compound	symmetry	case	theory	remark	result	experiment
Sm2Mn3Sb4S12	C2/m	-	DFT-PBE	in its own antiferromagnetic order; 4f moments left out	net magnetic moment μ 0.00 Bohr magnetons per atom	-
orthorhombic BaV<sub>2</sub>O<sub>5</sub>(SeO<sub>3</sub>)	Pnma	-	PBE0	-	average volume per atom 14.4 Å^3/atom	volume = 14.02 Å³/atom (296 K, diffraction)
Ag2MoO4	Fd-3m	-	B3LYP	-	static dielectric constant ε<sub>0</sub> 13.0	static permittivity = 8.08 (ceramic, microwave, sintered at 450 C)
monoclinic Tl<sub>2</sub>Hg<sub>3</sub>Te<sub>4</sub>	C2/c	-	r2SCAN0	-	average volume per atom 34.1 Å^3/atom	volume = 31.42 Å³/atom (293 K, diffraction)
NaVSi2O6	C2/c	-	r2SCANh	-	average volume per atom 10.6 Å^3/atom	volume = 10.70 Å³/atom (diffraction)
inverse spinel magnesium indium sulfide	Imma	-	vdW-DF-cx	-	enthalpy of formation -0.88 eV atom⁻¹	-
pyrophanite (MnTiO3)	R-3	-	LAK	-	average volume per atom 11.0 Å^3/atom	volume = 10.89 Å³/atom (diffraction)
rock-salt niobium carbide	Fm-3m	-	revPBE+D3	-	average volume per atom 10.9 Å^3/atom	volume = 11.16 Å³/atom (diffraction)
O'3-sodium nickel oxide	C2/m	-	RPBE	-	C33 171 GPa; C44 51.3 GPa; C66 69.5 GPa	-
Sr(N3)2	Fddd	-	PBE0	-	average volume per atom 15.2 Å^3/atom	-
cubic Ni<sub>2</sub>TiAl	Fm-3m	-	MS2	-	a 5.841 angstrom	a = 5.85 Å (L2_1 (Heusler))
monoclinic Tl<sub>2</sub>Hg<sub>3</sub>S<sub>4</sub>	C2/c	-	DFT-PBEsol	-	average volume per atom 25.2 Å^3/atom	volume = 25.07 Å³/atom (293 K, diffraction)
CsGeB3O7	Pna21	-	AM05	-	a 9.638 angstrom; unit cell dimension b 10.148 angstrom; cell parameter along the c axis 7.044 angstrom	a = 9.542, b = 9.823, c = 7.009 Å (293 K, diffraction, on the paper's own axes)
Ca2CuO3	Immm	-	r2SCAN+U, Reuss's bound, as under hydrostatic pressure	-	bulk modulus 120 GPa	-
orthorhombic potassium peroxide	Cmce	-	revPBE+D3	-	average volume per atom 19.3 Å^3/atom	volume = 19.10 Å³/atom (diffraction)
chalcopyrite cadmium silicon arsenide	I-42d	on the r2SCAN structure	G₀W₀@HSE06	-	calculated min. direct gap 1.66 eV	band gap = 1.55 eV (chalcopyrite, 298 K, direct)